fcc copper, (111)-oriented surface, 4.1 Å slab; PBEsol; nearest-neighbor distance averaged over all atoms 2.507 angstrom; slab thickness between the outermost nuclei 2.040 angstrom; minimum nearest-neighbour distance 2.507 angstrom
3R-tungsten disulfide, sheet, 3-layer slab; PBE+D3(BJ) (remark: doubtful); IP 5.02 eV; vs observed: WS2 (R3m): ionisation energy = 5.74 eV (film, 1 layer)